DFT results

1. YFe7Co3 [R-3c, no. 167]: GGA-PBE volume 13.6 A^3/atom
2. InB7N8 [Cm, no. 8]: PBE+D3(BJ) volume 11.0 A^3/atom
3. ZrTiMoN3 [P3m1, no. 156]: MACE-MPA-0 (machine-learned potential) volume 10.8 A^3/atom
4. CsCl-type TiRu: r²SCAN volume 14.5 A^3/atom [observed: volume = 14.42 Å³/atom (diffraction)]
5. TaNbN2 [Pmma, no. 51], [010] axis strained uniaxially by +1%: PET-OMat-S (machine-learned potential) volume 10.9 A^3/atom
6. HfSnTe2Se2 [C2, no. 5]: PW91 volume 37.8 A^3/atom
7. LiTi2N3 [Cmcm, no. 63]: GGA-PBEsol volume 11.0 A^3/atom
8. B4NP3 [Pmm2, no. 25]: PET-MAD-S 1.6+D3(BJ) (machine-learned potential) volume 10.1 A^3/atom
9. Co2FeAl [Fm-3m]: GGA-PBEsol volume 11.1 A^3/atom
10. PbAs2CSe5 [P3m1]: DFT-LDA volume 20.5 A^3/atom
11. bismuth scandium oxide [R3c, no. 161], pressurized to 5 GPa: r²SCAN volume 13.1 A^3/atom [observed: BiScO3 (C2) at ambient pressure: volume = 13.73 Å³/atom (diffraction)]
12. TiNiGe2 [Pmn21, no. 31], [100] axis strained uniaxially by -1.5%: SevenNet-0 (machine-learned potential) (remark: doubtful: it relaxed to a cell whose proportions differ from the given one's by over 8%) volume 14.8 A^3/atom
13. scandium sesquioxide [Pbcn, no. 60]: GGA-PBEsol volume 11.1 A^3/atom [observed: Sc2O3 (Ia-3): volume = 11.96 Å³/atom (diffraction)]
14. ZnGe2HfO5 [P3m1]: rev-vdW-DF2 volume 15.1 A^3/atom
15. Pb2ZrRuO6 [Pmm2, no. 25]: GGA-PBE volume 13.8 A^3/atom
16. B2 AlPd, [110] axis strained uniaxially by -1.6%: GGA-PBEsol volume 14.0 A^3/atom
17. Hf3NbO8 [Pmm2]: GGA-PBEsol volume 10.8 A^3/atom
18. niobium(IV) oxide [C2/m, no. 12], [001] axis strained uniaxially by -3%: GGA-PBE volume 13.6 A^3/atom [observed: unstrained NbO2 (I41/a): volume = 11.71 Å³/atom (diffraction)]
19. TiCu3O4 [P2/m, no. 10], pressurized to 1.5 GPa: r²SCAN volume 11.4 A^3/atom
20. ZrSnO4 [I-4m2, no. 119]: PET-OMat-S (machine-learned potential) volume 14.5 A^3/atom
21. Cd3HgTe4 [Pm, no. 6]: Stillinger-Weber (force field) volume 33.9 A^3/atom
22. wurtzite indium monoarsenide: GGA-PBEsol volume 28.2 A^3/atom [observed: InAs (F-43m): volume = 27.79 Å³/atom (diffraction)]
23. CdZn2O3 [P63mc, no. 186], [0001] axis strained uniaxially by +2.4%: optB88-vdW volume 13.5 A^3/atom
24. SnPtS4 [C2/m, no. 12], +2% (100) biaxial strain: MACE-MPA-0+D3(BJ) (machine-learned potential) volume 20.6 A^3/atom